Simulation summary

According to r2SCAN, a (100) slab of ZrSiS (zirconium silicon sulfide) (P4/nmm, #129) (7.0 Å thick layer) has an average nearest-neighbor distance ⟨d_NN⟩ of 2.522 Å, a height difference between the highest and lowest nuclei in the film of 5.799 Å and a min. internuclear distance of 2.432 Å.
According to PBE0, WMoS2Se2 (Pm, #6) has a calculated E_g of 2.15 eV. When WMoS2Se2 (alloy, P63/mmc) is measured, the optical gap is 1.74 eV (nanostructure, UV-Vis absorbance).